We ran DFT-HSE06 on Sr-åkermanite (Sr2MgSi2O7) [P-421m] and found that its theoretical widest gap near the Fermi level is 6.308 eV and its theoretical gap between filled and empty levels is 6.308 eV. As measured, it has an optical gap of 7.29 eV (powder, 10 K, host exciton peak in synchrotron VUV excitation spectrum). When a neutral vacancy on the Te sublattice (site 3 of 3) in CsRbTe$_3$ [Cc] (30 atoms/cell) is calculated with HISS, the theoretical widest gap near the Fermi level is 1.224 eV and the theoretical gap between filled and empty levels is 1.224 eV. We ran DFT-HSE06 on AlIn$_4$P$_4$Sb [I$\bar{4}$m2] and found that its theoretical widest gap near the Fermi level is 0.966 eV and its theoretical gap between filled and empty levels is 0.966 eV. When Pb incorporated on the Ge sublattice in Ba$_2$GeSe$_4$ [P2$_1$/m] (1 out of 4) is calculated with ωB97X, the theoretical widest gap near the Fermi level is 6.601 eV and the theoretical gap between filled and empty levels is 6.601 eV. When InO$_3$Sc [R3] is calculated with DD-r2SCANH, the theoretical widest gap near the Fermi level is 5.698 eV and the theoretical gap between filled and empty levels is 5.698 eV. We ran TASK on Bi incorporated on the Sb sublattice (site 1 of 3) in Cl$_2$LiO$_4$Sb$_3$ [Amm2] (1 out of 9) and found that its theoretical widest gap near the Fermi level is 3.237 eV and its theoretical gap between filled and empty levels is 3.237 eV. When orthorhombic lanthanum indium oxide is calculated with DSH, the theoretical widest gap near the Fermi level is 5.323 eV and the theoretical gap between filled and empty levels is 5.323 eV. We ran RS-DDH on Te substituting for Se in Zn4S3Se [P63mc] (1 in 6) and found that its theoretical widest gap near the Fermi level is 2.439 eV and its theoretical gap between filled and empty levels is 2.439 eV. When a neutral vacancy on the Fr sublattice in F$_6$FrMnRb [F$\bar{4}$3m] (36 atoms/cell) is calculated with DFT-HSE06, the theoretical widest gap near the Fermi level is 4.927 eV, the theoretical gap between filled and empty levels is 0.368 eV, the net spin moment of the cell is 11 μB and the largest spin moment on one atom is 2.775 μB. We ran HSE12 on In substituting for Hf in SrHfO3 [Pnma] (1 in 8) and found that its theoretical widest gap near the Fermi level is 5.672 eV, its theoretical gap between filled and empty levels is 0.000 eV, its net spin moment of the cell is 1 μB and its largest spin moment on one atom is 0.157 μB. Experimentally, SrHfO3 (Pnma) has a band gap of 6.1 eV (film, spectroscopic ellipsometry). We ran GW (G0W0 from PBEsol) on Ge3Bi10Se2Te21 [P3] (close pair) and found that its theoretical widest gap near the Fermi level is 0.523 eV and its theoretical gap between filled and empty levels is 0.523 eV. We ran vdW-DF-C09 on As incorporated on the Bi sublattice in BiI$_6$InNa$_2$ [R3] (1 out of 4) and found that its theoretical widest gap near the Fermi level is 1.263 eV and its theoretical gap between filled and empty levels is 1.263 eV. When a neutral native O interstitial in F$_4$OV$_2$ [P$\bar{1}$] (28 atoms/cell) is calculated with DFT-r2SCAN, the theoretical widest gap near the Fermi level is 0.359 eV and the theoretical gap between filled and empty levels is 0.359 eV. We ran DFT-PBEsol on Hf incorporated on the Cu sublattice in chalcopyrite BCuSe$_2$ (1 out of 8) (remark: doubtful: the moment doesn't fit the electron count, so bands are partly filled on this k-mesh) and found that its theoretical widest gap near the Fermi level is 0.983 eV and its theoretical gap between filled and empty levels is 0.000 eV. We ran DFT-HSE06 on Se incorporated on the P sublattice (site 3 of 4) in Al$_3$As$_2$InP$_2$ [R3m] (25% Se-doped) and found that its theoretical widest gap near the Fermi level is 0.852 eV and its theoretical gap between filled and empty levels is 0.000 eV. We ran DFT-HSE06 on Al$_2$In$_6$P$_5$Sb$_3$ [Pm] and found that its theoretical widest gap near the Fermi level is 0.246 eV and its theoretical gap between filled and empty levels is 0.246 eV.